Bi$_{3}$Se$_{4}$ (R$\bar{3}$m), -0.8% uniaxial strain along [1-100]
functional: PBE+D3(BJ)
volume: 28.3 Å³ per atom
lab value: unstrained Bi3Se4 (R-3m): volume 29.67 Å³/atom (diffraction)

InKS$_{2}$ (R$\bar{3}$m)
functional: DFT (PBEsol)
volume: 23.4 Å³ per atom
lab value: InKS2 (C2/c): volume 27.91 Å³/atom (diffraction)